{"formula": "LiNbS3", "sg": "R3c", "case": "+0.5% biaxial strain in the (0001) plane", "xc": "DFT (PBE)", "lattice strain Δd/d0 of the (0001) planes [%]": -0.377}
{"formula": "alpha-quartz GeO2", "sg": "P3221", "xc": "SevenNet-l3i5 (machine-learned potential)", "volume [Å^3/atom]": 14.4, "lab value": "volume = 13.54 Å³/atom (298 K, diffraction)"}
{"formula": "cubic K₂TeCl₆", "sg": "Fm3̄m", "xc": "DFT (PBEsol)", "remark": "without LO-TO splitting", "maximum zone-center phonon frequency (no LO-TO splitting) [cm^-1]": 295, "lab value": "K2TeCl6 (phase not stated): highest zone-centre phonon = 301 cm⁻¹ (Raman-active A1g Te-Cl stretch, IR and Raman)"}
{"formula": "SnPbSTe", "sg": "Pmn2₁", "xc": "DFT-LDA", "remark": "without LO-TO splitting", "maximum zone-center phonon frequency (no LO-TO splitting) [cm^-1]": 231}
{"formula": "Mg₃CdZn₂O₆", "sg": "Cm", "case": "+3% uniaxial strain along [010]", "xc": "DFT (PBEsol)", "strain energy [meV/atom]": 3.555, "σ_uniaxial (tensile > 0) [GPa]": 3.016}
{"formula": "Cd₂Zn₂S₃Se", "sg": "Pmm2", "xc": "DFT-LDA", "directionally averaged hole effective mass (harmonic mean) [m0]": 0.283}
{"formula": "InGaN2", "sg": "P3m1", "xc": "r2SCAN meta-GGA", "volume [Å^3/atom]": 13.5}
{"formula": "InGaS2", "sg": "I4/mcm", "case": "started as I4/mcm", "xc": "rev-vdW-DF2", "ΔEf [eV atom⁻¹]": -0.64}
{"formula": "Ag₈MnO₆", "sg": "R3̄", "xc": "r2SCAN meta-GGA", "net spin moment [μB per atom]": 0.19}
{"formula": "Bi₂Sb₄Se₆Te₃", "case": "freestanding sheet, -1.2% biaxial strain in its plane", "xc": "PBE+D3(BJ)", "directionally averaged hole effective mass (harmonic mean) [m0]": 1.103}
{"formula": "Sc2AgCuCl8", "sg": "P-4", "case": "+3% biaxial strain in the (110) plane", "xc": "DFT (PBEsol)", "remark": "doubtful", "directionally averaged hole effective mass (harmonic mean) [m0]": 6.668}
{"formula": "fluorite ThO₂", "case": "-2% biaxial strain in the (001) plane", "xc": "DFT-LDA", "remark": "doubtful", "electron band mass [m0]": 1.42}